First-principles data

Task: estimate the PET-OMat-S (machine-learned potential) result for the V_Zr (q = 0) defect in cubic Co7Zr4Si6 [Im-3m] (34-atom cell, μ_i = μ_i(pure element)).
Answer: formation energy 3.82 eV

Task: estimate the MACE-MPA-0 (machine-learned potential) result for the V_N (q = 0) defect in tetragonal ZnCdC4N4S4 [I-4] (28-atom cell, μ_i = μ_i(pure element)) (remark: doubtful: it relaxed to a cell whose proportions differ from the given one's by over 8%).
Answer: formation energy 2.16 eV

Task: estimate the DFT-PBEsol result for the (11-20) surface of PdTeSe [P3m1] (7.8 Å film).
Answer: work function 4.77 eV

Q: What does DFT-PBE give for ilmenite-type KSbO3?
A: The volume is 16.1 Å³/atom.
When it is measured, the volume is 15.11 Å³/atom (diffraction).

Task: estimate the MACE-MPA-0 (machine-learned potential) result for the (010) surface of orthorhombic ZrO2 [Pnma] (d_slab = 8.0 Å).
Answer: surface energy 0.61 J/m2
In the lab, ZrO2 (monoclinic, P21/c) shows a mean surface energy of 3.4 J/m² (surface enthalpy, anhydrous surface, averaged over facets, calorimetry on nanoparticles).

Q: What does MACE-MPA-0 (machine-learned potential) give for the S_Se (q = 0) defect in monoclinic ordered GeS0.5Se0.5 [Cm] (36-atom cell, μ_i = μ_i(pure element))?
A: The formation energy is 0.00 eV.

Q: What does DFT-PBEsol give for the V_N (q = 0) defect (site 2 of 5) in monoclinic ordered In0.4Ga0.6N [Cm] (30-atom cell, μ_i = μ_i(pure element)) (remark: doubtful: it relaxed to a cell whose proportions differ from the given one's by over 8%)?
A: The formation energy is 2.83 eV.

Task: estimate the DFT-PBEsol result for a thin (001)-oriented layer of ZnTi2 (~11 Å thick).
Answer: theoretical band gap 0.00 eV